When CoAs₂O₆ (P3̄1m, #162) is calculated with HSE06, the computed smallest direct band-gap energy E_g,dir is 4.03 eV. We ran r2SCAN+rVV10 on Dy3Au4Zn2 (Pnma) (remark: 4f levels left out) and found that its computed E_gap is 0.00 eV. When the (110) face of Pd₈Ag (I4/mmm, #139) is calculated with r2SCAN, the surface energy γ is 1.63 J m⁻². We ran r2SCAN+rVV10 on niobium(IV) selenide (C2/m, #12) and found that its volume is 22.0 Å3/atom. In experiments on NbSe2 (P-6m2), the volume is 21.56 Å³/atom (diffraction). We ran r2SCAN on Ta2W3 (P4/nmm) (no spin) and found that its volume is 16.6 Å3/atom. When the (110) surface of Sr8Mn2FeN8 (C2/m) is calculated with r2SCAN, the work function φ is 2.15 eV. When CuZn2AlS4 (I-42m) is calculated with the study of doping limits (r2SCAN, against HSE06's band edges), the n-type doping limit below the conduction band minimum is 1.13 eV, the p-type doping limit above the VBM is 0.42 eV and the lesser of the p-type doping limit above E_V and the n-type doping limit below E_C is 0.42 eV. When the (011) face of lithium metaantimonate (Pnna, #52) is calculated with r2SCAN, the surface energy γ is 1.13 J m⁻². When Al8BiAs7 (F-43m) is calculated with r2SCAN+rVV10, the elongation ratio of the Wulff shape is 1, the equilibrium crystal shape (ECS) flatness is 1, the dominant facet family's share of the equilibrium crystal shape (ECS) area is 100 %, the area-weighted mean surface energy from the Wulff construction is 0.867 J m⁻², the formation energy of a 5 nm nanoparticle is -0.324 eV per atom and the ECS sphericity is 0.90. When KAg₂NbSe₄ (Ama2, #40) is calculated with DD-RSH-CAM with spin-orbit coupling, the computed smallest vertical gap relative to the band gap E_g, both from DD-RSH-CAM is 0.03 eV. We ran r2SCAN on interstitial Li in columbite-type MgV2O6 (Pbcn) and found that its binding energy for single-Li insertion is 1.98 eV, its intercalation voltage for one added Li atom is 1.98 V, its ΔV_rel(Li_i) is 5.3 Å3 and its M_tot(host cell + one Li atom) − M_tot(host cell) is 1 μ_B. When K₂Re₃S₆ (C2/c, #15) is calculated with r2SCAN+rVV10, the E_f is -0.94 eV per atom. When Mn₂NbS₆ (P3̄1m, #162) is calculated with r2SCAN+rVV10, the volume is 18.8 Å3/atom. We ran r2SCANh on Bi2NiO6 (P42/mnm) and found that its volume is 12.4 Å3/atom. We ran r2SCAN on the (10-12) surface of TiAuAl (P63/mmc) and found that its surface energy γ is 1.52 J m⁻². When Y₄ZnTe₃ (Cmmm, #65) is calculated with r2SCAN+rVV10, the bulk elastic modulus is 62 GPa. When W5FeB18 (P3m1) is calculated with r2SCAN, the largest local moment is 1.83 μ_B, the saturation magnetization is 0.11 T, the absolute value of the spin polarization at E_F is 19 % and the E(lowest non-FM order) − E(FM) is 10 meV per magnetic atom. When Fᵢ in V₂SiO₇ (Pa3̄, #205) is calculated with r2SCAN (remark: with the framework broken), the binding energy for single-F insertion is 0.06 eV. We ran r2SCAN+rVV10 on Sc₁₆O₁₅ (R3̄m, #166) and found that its E_f is -3.10 eV per atom. We ran r2SCAN+rVV10 on CaY2O4 (Fd-3m) and found that its electron effective mass is 0.71 m0. We ran r2SCAN+D4 on IrTe2 (P-3m1) and found that its bulk elastic modulus is 62 GPa. Measurements on it find a bulk modulus of 126 GPa. We ran r2SCANh on ScAl₃₁C₁₆Se₈S₈ (P1, #1) and found that its volume is 15.9 Å3/atom. When SrHo₈Cu₈Pb₇ (Fmm2, #42) is calculated with r2SCAN, the ρ is 10.30 g/cm³, the energy relative to competing phases is 231 meV atom⁻¹ and the electronic density of states at the Fermi level N(E_F) is 0.43 per eV per atom. When Ba₂InO₃F (P4/nmm, #129) is calculated with r2SCAN, the E_f is -2.81 eV per atom. We ran r2SCAN+rVV10 on the (211) surface of KPt4Ge2 (P42/mnm) and found that its work function φ is 3.50 eV. We ran r2SCAN on CoZnSb₂ (P3̄m1, #164) and found that its total magnetic moment per atom is 0.00 Bohr magnetons per atom. We ran r2SCAN+rVV10 on ZnBeTe2 (P-4m2) and found that its modulus of elasticity in shear is 32 GPa and its elastic modulus (E) is 81 GPa. We ran r2SCAN on Ti₂W₂C₃ (C2/m, #12) and found that its ρ is 10.54 g/cm³, its energy relative to competing phases is 57 meV atom⁻¹, its cohesive energy of the solid is 7.46 eV per atom and its electronic density of states at the Fermi level N(E_F) is 0.32 per eV per atom. We ran r2SCAN on a neutral Ti vacancy in Ti2SnO6 (P-31m) (Ti-rich) and found that its E_f is 14.03 eV. We ran PBEsol on Oᵢ in SrRh₂B₂ (Fddd, #70) and found that its binding energy for single-O insertion is 2.30 eV, its ΔV_rel(O_i) is 8.2 Å3 and its M_tot(host cell + one O atom) − M_tot(host cell) is 0.00 μ_B. When AgIn₂SbTe₂ (Cm, #8) is calculated with r2SCAN+rVV10, the ρ is 5.82 g/cm³, the energy relative to competing phases is 27 meV atom⁻¹ and the cohesive energy of the solid is 2.98 eV per atom. When Cs₃GaO₃ (C2/m, #12) is calculated with HSE06, the computed smallest direct band-gap energy E_g,dir is 4.26 eV and the computed fundamental gap including spin–orbit effects is 4.26 eV.